Computed values

Crystal & Space group & Case & Functional & Remark & Result & measured \\
\hline
hexagonal SrAgSi & P6$_{3}$/mmc, #194 & - & optPBE-vdW & - & atomic volume 25.7 Å³ per atom & - \\
cubic CuAg & Fd$\bar{3}$m, #227 & - & EAM (force field) & - & compression modulus 115 GPa & - \\
stannite Ag2ZnSiSe4 & I-42m & - & B3PW91 & - & calculated bandgap energy 1.70 eV & - \\
Ba3BeN2O & P4/mmm & - & mBEEF & - & atomic volume 20.8 Å³ per atom & - \\
rhombohedral MnZnSn$_{2}$O$_{6}$ & R3, #146 & - & MACE-MPA-0 (machine-learned potential) & without LO-TO splitting & highest optical phonon frequency at Γ 578 1/cm & - \\
B2NP & P-4m2 & +2% biaxial strain in the (001) plane & PET-OMat-S (machine-learned potential) & - & orientation-averaged phonon thermal conductivity at 300 K 45.71 W/m-K; phonon thermal conductivity κ$_{ph}$ in the plane normal to c at 300 K 48.29 W/m-K; phonon thermal conductivity along the c-axis at 300 K 40.55 W/m-K; κ$_{l}$,avg (300 K, no isotope scattering) 47.35 W/m-K & - \\
tetragonal Mg$_{2}$ZnN$_{2}$ & I4/mmm, #139 & uniaxially strained by -2% along [100] & TM & - & atomic volume 11.6 Å³ per atom & - \\
monoclinic Y$_{6}$Cr$_{2}$InN$_{3}$ & C2/m, #12 & - & PBEsol & not the ground state & total magnetic moment per atom 0.68 μ_B/atom & - \\
tetragonal MgNiO$_{2}$ & I4$_{1}$/amd, #141 & - & r2SCAN & not the ground state & calculated bandgap energy 1.19 eV & - \\
Rb3La3S3Te2Se & Cm & - & r2SCAN & - & lowest Γ-point phonon frequency excluding acoustic modes (imaginary reported as negative) 55.35 1/cm; mean clamped-ion dielectric constant 4.840; isotropically averaged refractive index n(λ → ∞) 2.200 & - \\
MgCd2S3 & Immm & +4.5% shear strain between [010] and [001] & DD-r2SCANH & - & calculated minimum direct energy gap 1.968 eV & - \\
Mg6TeS5 & P31m & - & PBEsol & - & heat of formation -1.31 eV/atom & - \\
tetragonal Ti$_{4}$Ru & I4/m, #87 & - & r2SCAN & - & average DOS within approximately ±0.2 eV of the Fermi level 1.253 states/eV per atom & - \\
monoclinic MnCrAlB$_{2}$ & C2/m, #12 & - & r2SCAN & - & compression modulus 250 GPa & - \\
anatase (TiO$_{2}$) & - & - & HSE06 & - & calculated bandgap energy 3.71 eV & band gap = 3.2 eV (anatase) \\
HfZr2 & P6/mmm & -1% biaxial strain in the (0001) plane & HSE06 & - & atomic volume 22.4 Å³ per atom & - \\
15R-SiC & R3m & - & r2SCAN & - & atomic volume 10.3 Å³ per atom & SiC (P3m1): volume = 10.34 Å³/atom (diffraction) \\
rhombohedral Ti$_{2}$CAs & R3m, #160 & - & r2SCAN & - & heat of formation -0.99 eV/atom & - \\
cubic TaRhNi$_{4}$ & F$\bar{4}$3m, #216 & +0.75% equibiaxial strain in (001) & SevenNet-0 (machine-learned potential) & without LO-TO splitting & highest optical phonon frequency at Γ 404 1/cm & - \\
cubic MnFe$_{2}$Si & Fm$\bar{3}$m, #225 & uniaxially strained by +0.75% along [001] & MS0 & - & total magnetic moment per atom 0.75 μ_B/atom & unstrained MnFe2Si (Fm-3m): saturation moment per atom = 0.4625 μB (2 K, spontaneous magnetization) \\
chalcopyrite LiGaSe$_{2}$ & - & - & MACE-MPA-0+D3(BJ) (machine-learned potential) & - & atomic volume 22.8 Å³ per atom & LiGaSe2 (Pna21): volume = 22.98 Å³/atom (diffraction) \\
rhombohedral KNbO$_{3}$ & R3m, #160 & - & r2SCAN+D3(BJ)-ATM & - & calculated minimum direct energy gap 3.599 eV & - \\
cubic ZrCr$_{2}$ & Fd$\bar{3}$m, #227 & cell parameters taken from NbCr$_{2}$ & LAK & - & average DOS within approximately ±0.2 eV of the Fermi level 0.572 states/eV per atom; largest atomic spin magnetic moment 0.000 μB & - \\
tetragonal In$_{2}$SbTe & P4/mmm, #123 & - & HSE06 & doubtful: it includes the strain energy of another functional's geometry & heat of formation -0.21 eV/atom & - \\
orthorhombic PbO$_{2}$ & Pnma, #62 & - & HSE06 & - & lowest Γ-point phonon frequency excluding acoustic modes (imaginary reported as negative) 56.41 1/cm & - \\
tetragonal NbIrCo$_{2}$ & P4/mmm, #123 & +1.6% equibiaxial strain in (110) & PET-OMat-S (machine-learned potential) & - & energy difference ΔE with respect to the unstrained lattice 10.20 meV atom⁻¹; direction-averaged in-plane stress σ$_{ip}$ (positive for tension) 7.558 GPa & - \\
monoclinic Rb$_{2}$ZrCl$_{2}$I$_{4}$ & C2/m, #12 & - & HSE06 & - & atomic volume 40.4 Å³ per atom & - \\
monoclinic ordered Hf$_{0.25}$Zr$_{0.75}$O$_{2}$ & P2/m, #10 & - & PET-OMat-S (machine-learned potential) & - & shear modulus (VRH average) 88.18 GPa; modulus of elasticity (Hill average) 230.5 GPa; polycrystalline Poisson's ratio ν (Hill average) 0.307; longitudinal sound velocity v$_{l}$ (polycrystalline) 7.156 km/s; isotropic aggregate V$_{S}$ 3.777 km/s; Debye characteristic temperature from elastic data 534.8 K & - \\
tetragonal Ga$_{2}$AlP$_{2}$Sb & I$\bar{4}$m2, #119 & - & r2SCAN & - & atomic volume 22.9 Å³ per atom & - \\
trigonal Ta$_{3}$TiV$_{2}$C$_{6}$ & P3m1, #156 & - & optPBE-vdW & - & atomic volume 10.5 Å³ per atom & - \\
B19 TiPt & Pmma & - & SCAN+rVV10 & - & average DOS within approximately ±0.2 eV of the Fermi level 0.784 states/eV per atom; ⟨v$_{F}$⟩ 3.826 10⁵ m/s & - \\
modderite (CoAs) & - & - & PET-OMat-S (machine-learned potential) & - & atomic volume 13.4 Å³ per atom & volume = 13.52 Å³/atom (diffraction) \\